Simulation summary

According to RPA@r2SCAN, S2 W1 (space group R-3m) has a ΔE_f of -0.66 eV/atom. When S2 W1 (P63/mmc) is measured, the formation enthalpy is -259.4 kJ/mol (thermochemical tables).
According to MACE-MPA-0 (machine-learned potential), ordered HfS0.5Se0.5Te (space group Pmm2) (under 1 GPa pressure) has a volume per atom of 28.5 A^3/atom.
At the rVV10 level, Mo3 S8 Ta1 (space group Imm2) shows a volume per atom of 18.9 A^3/atom.
According to HSE06 hybrid DFT, Cd1 Hg2 S2 Se1 (space group Cmc2_1) (under 1.5 GPa pressure) has an a-axis length of 12.63 angstrom, a b-axis length of 7.289 angstrom, a c lattice constant of 6.874 angstrom, a density ρ of 6.894 g/cm3, an average nearest-neighbour interatomic distance of 2.555 angstrom and a minimum distance from Se to its nearest neighbors of 2.638 angstrom.
According to DFT-LDA, Hg4 Mn1 Se4 Te1 (space group I-4) has a volume per atom of 27.6 A^3/atom.
According to TASK, Cl2 Pb1 S1 Sr1 (space group P2/m) has an electron band mass of 0.61 m0.
At the r2SCAN+rVV10+SOC level, Ag2 Sn2 Sr1 (space group P4/nmm) shows a ΔE_f of -0.37 eV/atom.
According to PET-OMat-S (machine-learned potential), Ru6Cu2IrCo6 (space group Cm) (-0.8% uniaxial strain along [001]) (remark: not the ground state) has a volume per atom of 12.5 A^3/atom.
According to PET-OMAD-S (machine-learned potential), H2 Lu1 O2 S2 Y1 (space group Pm) ((001) biaxial strain, ε = +2.4%) has an E_strain of 5.857 meV per atom and a direction-averaged in-plane stress σ_ip (positive for tension) of 2.604 GPa.
According to PET-OMat-S (machine-learned potential), Cd1 Se5 Sn4 (space group R-3m) has a Voigt–Reuss–Hill shear modulus of 15.34 GPa, a Young's modulus (Voigt–Reuss–Hill average) of 41.69 GPa, an elastic stiffness constant C11 of 67.19 GPa, an elastic stiffness constant C12 of 39.82 GPa, an elastic stiffness constant C13 of 40.10 GPa and an elastic stiffness constant C33 of 67.37 GPa.
At the SevenNet-0 (machine-learned potential) level, ordered NiBr0.5Cl1.5 (space group P1) (P1 atomic arrangement with 36% mixed pairs) (remark: doubtful: it includes the strain energy of another functional's geometry) shows a ΔE_f of -0.45 eV/atom.
According to EAM (force field), Cu2 Fe1 (space group P2_1/m) (under +1.5% shear between [100] and [010]) (remark: not the ground state) has an E_strain of 0.535 meV per atom and a shearing stress of 0.961 GPa.
At the PET-OMAD-S (machine-learned potential) level, Ba2 O6 Sr1 W1 (space group C2/m) ((010) biaxial strain, ε = +0.75%) shows an E_strain of 1.041 meV per atom and a direction-averaged in-plane stress σ_ip (positive for tension) of 1.385 GPa.
According to DFT (PBEsol), C4 Cr1 Mo1 Si2 (space group P3m1) (same cell size and shape as NbMoSi2C4) has a theoretical E_gap of 0.00 eV.
At the MACE-MPA-0 (machine-learned potential) level, ordered InAs0.5P0.5 (space group P4/mmm) (under +1.5% shear between [001] and [110]) shows an E_strain of 0.382 meV per atom and a shearing stress of 0.366 GPa.
According to RPA@r2SCAN, Cu3 Ni1 (space group P6_3/mmc) has a ΔE_f of 0.03 eV/atom.